Computed values

OFR2 gives CS₂ (carbon disulfide) in Pa3̄, #205 (at 2 GPa) (remark: doubtful: it includes the strain energy of another functional's geometry) an enthalpy relative to the P42/mnm structure of -12.62 meV/atom.

HSE06 hybrid DFT predicts that ordered CuSr₀.₅Ca₀.₅MgSiN₃ in C2, #5 has a calculated band gap of 2.92 eV.

rSCAN predicts that NbSbZr₂ in P4/mmm, #123 has a volume of 21.1 Å³ per atom.

HSE06+D3(BJ) predicts that SbSe in Imm2, #44 (-4.5% biaxial (010) strain at constant perpendicular cell length) (remark: doubtful: the k-mesh, or the interpolation on it, may be too coarse) has a density of states within about 0.2 eV of the Fermi level of 0.047 states/eV per atom.

PET-OMat-S (machine-learned potential) gives GaInN₄SnZn in Aem2, #39 (Cm chemical order, 100% hetero-pairs) a transverse speed of sound in a polycrystal of 3.325 km/s and an elastic Debye temperature of 458.9 K.

HSE06+D3 predicts that HfS₃ (hafnium trisulfide) in Cmcm, #63 (biaxially strained by +1% in the (010) plane) has a calculated band gap of 1.85 eV. Experimentally, unstrained HfS3 (ZrSe3 type, P21/m) has an optical gap of 2.8 eV (optical absorption).

PET-OMat-S (machine-learned potential) gives Cu₂As₂O₇ (copper pyroarsenate) in C2/m, #12 (+1.6% strain applied along the [001] axis) a volume of 13.4 Å³ per atom. In experiments on unstrained Cu2As2O7 (C2/c), the volume is 12.40 Å³/atom (293 K, diffraction).

SCAN gives Br₅HfIIn₂ in I4mm, #107 (remark: doubtful: it includes the strain energy of another functional's geometry) a formation energy of -1.29 eV per atom.

AM05 predicts that Co₄Ge₃Hf in I4/mmm, #139 has a magnetic moment of 0.21 μB per atom.

DFT (PBEsol) predicts that AuGeLa in P6₃mc, #186 (remark: doubtful: the average over energy may be far from the value at the Fermi level itself, and can even change the other way) has a density of states within about 0.2 eV of the Fermi level of 0.404 states/eV per atom.

DFT (PBEsol) gives CMn₂Si₂Zr₂ in I4/mmm, #139 a density of states within about 0.2 eV of the Fermi level of 0.628 states/eV per atom, a spin polarisation near the Fermi level of -17.14 %, a largest spin moment on one atom of 0.849 μB, a magnetocrystalline anisotropy (positive for an easy axis) of -0.002 meV/atom, a magnetocrystalline anisotropy per volume (positive for an easy axis) of -0.020 MJ/m³ and an orbital moment of the most magnetic element of 0.007 μB.

HSE06 hybrid DFT predicts that ordered SrAgP₀.₅Sb₀.₅ in P6̄m2, #187 (at 1 GPa) (remark: doubtful) has a calculated smallest direct gap of 0.349 eV.

r2SCAN+D3(BJ) predicts that Ni₂S₃ (nickel(III) sulfide) in R3̄m, #166 (at 4.5 GPa) has a calculated band gap of 0.00 eV.

r2SCAN meta-GGA gives Hg2Mg3S4Se in I-4m2 an elastic constant C13 of 50.46 GPa, an elastic constant C33 of 66.63 GPa, an elastic constant C44 of 25.68 GPa, a Poisson's ratio (Hill average) of 0.361, a longitudinal speed of sound in a polycrystal of 4.196 km/s and a transverse speed of sound in a polycrystal of 1.959 km/s.

optPBE-vdW predicts that Al₇Ta₆ in R3̄m, #166 (-1% strain applied along the [112̄0] axis) has a volume of 16.3 Å³ per atom.

rev-vdW-DF2 gives S₂Se₂Sn₂Te₂Ti in C2/m, #12 (biaxially strained by -3% in the (100) plane) a volume of 25.2 Å³ per atom.

SCAN+rVV10 predicts that YVO4 in I41/amd has a hole mass (harmonic mean over directions) of 4.310 m_e.

DFT (PBEsol) gives HfNb₂Pd₁₅Si₃ in Cmmm, #65 a density of states within about 0.4 eV of the Fermi level of 0.618 states/eV per atom.

MS-B86bl gives CeCs₂I₆ in Fm3̄m, #225 a volume of 57.4 Å³ per atom.

DFT (PBEsol) predicts that Ti5Co4Cu in P4/mmm has a magnetic moment of 0.22 μB per atom.

PET-OMat-S (machine-learned potential) gives Ge₃Pb₃S₂Se₄ in P3̄m1, #164 a shear modulus (Hill average) of 28.36 GPa, a Young's modulus (Hill average) of 71.67 GPa, an elastic constant C11 of 84.77 GPa, an elastic constant C12 of 24.09 GPa, an elastic constant C13 of 40.15 GPa and an elastic constant C33 of 77.36 GPa.

r2SCAN meta-GGA gives AlN₂Y in C2/m, #12 a formation energy of -1.49 eV per atom.

DFT (PBEsol) gives ordered Zr₀.₅Ti₀.₅TaN₂ in Pmm2, #25 a volume of 10.5 Å³ per atom.

MGGAC predicts that Co6RuNi in Pmm2 has a density of states within about 0.2 eV of the Fermi level of 0.824 states/eV per atom, a spin polarisation near the Fermi level of -53.42 % and a largest spin moment on one atom of 1.964 μB.